ordered Ga$_{0.2}$Al$_{0.8}$P (space group Imm2, #44), neutral gallium-on-phosphorus antisite (next to 4 Al), relative to the pure elements, supercell of 30 atoms by PBEsol => ΔE$_f$ 3.69 eV
Mg$_2$Sr$_2$Ba$_2$P$_3$Cl$_3$ (space group Cm, #8) by PBE (remark: doubtful: it includes the strain energy of another functional's geometry) => mixing enthalpy with respect to C2/m Ba$_4$Mg$_2$P$_3$Cl$_3$ and C2/m Sr$_4$Mg$_2$P$_3$Cl$_3$ 2.778 meV atom⁻¹
diamond-cubic Ge (space group Fd-3m), (111) surface, 16.6 Å film, hydrogen-capped by PBE => ionisation energy 4.39 eV
B1 magnesium selenide, neutral oxygen at an interstitial site, 32-site supercell, μ_Se at the Se-rich limit by LDA (remark: doubtful: it includes the strain energy of another functional's geometry) => ΔE$_f$ -1.61 eV
Cd$_3$SSe$_2$ (space group P$\bar{3}$m1, #164), sulfur-site arsenic, 1 out of 4 by LDA (remark: doubtful) => electronic density of states near the Fermi level (within about 0.4 eV) 0.274 states/eV per atom
Nb$_2$Hf$_2$CN$_3$ (space group Pm, #6), niobium-site tantalum (next to 2 C and 4 N), 1 out of 8 by PBEsol => electronic density of states near the Fermi level (within about 0.4 eV) 0.302 states/eV per atom
vacancy-ordered double perovskite rubidium hexabromotellurate, rubidium-site potassium, 1 out of 8 by r2SCAN => theoretical widest DOS gap near the Fermi level E$_F$ 2.135 eV, theoretical HOMO-LUMO gap 2.135 eV; vs observed: undoped Rb2TeBr6 (Fm-3m): optical gap = 2.07 eV (powder, UV-visible absorption edge)
In3Al2P5 (space group R3m), (11-20) surface, 8.2 Å film by PBE => ionisation energy 5.48 eV
ScTe (scandium monotelluride) (space group P6$_3$/mmc, #194), scandium-site zirconium, 6.25% Zr substitution by LDA => electronic density of states near the Fermi level (within about 0.4 eV) 0.590 states/eV per atom
NiSbS (nickel antimony sulfide) (space group P2$_1$3, #198), (001) face, film 5.9 angstroms in thickness by MACE-MPA-0 (machine-learned potential) => surface energy per unit area 0.49 J/m²
alpha-tin monosulfide, sulfur-site chlorine, (100)-oriented, in-plane biaxial strain of +2.4%, 1 of 16 sites doped by PET-OMat-S (machine-learned potential) (remark: doubtful: it includes the strain energy of another functional's geometry) => ΔE$_{sub}$ -0.47 eV
CoNiSi2 (space group P4/mmm), (110) surface, 9.8 Å film by PBE => electronic density of states near the Fermi level (within about 0.2 eV) 0.575 states/eV per atom
Pt$_3$S$_2$Se$_4$ (space group P3m1, #156), neutral platinum monovacancy (site 2 of 3), relative to the pure elements, supercell of 36 atoms by PBE+D3(BJ) => ΔE$_f$ 2.82 eV
TiNiSi2 (space group Pmmn), neutral Ti-on-Ni antisite, 32-atom cell by PBE => electronic density of states near the Fermi level (within about 0.4 eV) 0.508 states/eV per atom
ordered Sn$_{0.5}$Si$_{0.5}$HfO$_4$ (space group Imm2, #44) by r2SCAN => electron band mass 0.44 m0
CdGa2S4 (space group C2) by r2SCAN => cell parameter a 7.913 angstrom, unit-cell parameter b 10.20 angstrom, lattice parameter c 5.595 angstrom, crystallographic density D$_x$ 3.952 g cm⁻³, average nearest-neighbor distance ⟨d$_{NN}$⟩ 2.322 angstrom, average distance between Ga and its 4 nearest neighbours 2.286 angstrom; vs observed: CdGa2S4 (defect chalcopyrite, I-4): density = 4.03 g/cm³